According to MACE-MPA-0+D3(BJ) (machine-learned potential), Cd3Zn4Se7 [R3m] (biaxially strained by -2% in the (0001) plane) (remark: without LO-TO splitting) has a highest optical phonon frequency at Γ of 236 cm⁻¹.
At the PBEsol level, LaHS2 [P21/m] shows a lowest optical phonon frequency at Γ (imaginary shown as negative) of -147.9 cm⁻¹, a mean electronic dielectric constant ε∞ of 5.788 and a direction-averaged n(0) of 2.406.
According to r2SCAN, Tl3VO4 [Imm2] (uniaxially strained by +1.5% along [100], zero transverse strain) has a theoretical minimum direct energy gap of 2.909 eV.
According to PBEsol, CdBeSe2 [Cm] has a V/N of 21.9 Å³ per atom.
According to PET-OMat-S (machine-learned potential), TiIr2Al [I4/mmm] has a K0 of 226 GPa.
At the MS2 level, L12 Ni3Sn [Pm-3m] shows a theoretical bandgap energy of 0.00 eV. Experiment gives Ni3Sn (P63/mmc) a band gap of 0 eV (metallic, no gap).
According to r2SCAN, MnCoZn4 [P4/mmm] (uniaxially strained by -3% along [100]) (remark: doubtful) has an E(ε) − E(0) of -27.29 meV/atom and a σ_uniaxial (tensile > 0) of 0.169 GPa.
At the r2SCAN level, BaCdOPo [P63mc] shows a lowest optical phonon frequency at Γ (imaginary shown as negative) of 29.81 cm⁻¹.
At the rVV10 level, BaBi2O4 [C2/m] (+1.2% biaxial strain in the (100) plane) shows a theoretical bandgap energy of 2.27 eV.
According to r2SCAN+D3(BJ), AsAt3 [R-3] (pressurized to 1.5 GPa) has a V/N of 37.0 Å³ per atom.
According to HSE06, LaFe2Ge2 [I4/mmm] (uniaxially strained by +0.8% along [100]) has a V/N of 17.1 Å³ per atom.
According to PBEsol, RbMgAgTe2 [I-4m2] (remark: doubtful: two programs disagree under PBEsol) has a directionally averaged hole effective mass (harmonic mean) of 0.872 mₑ.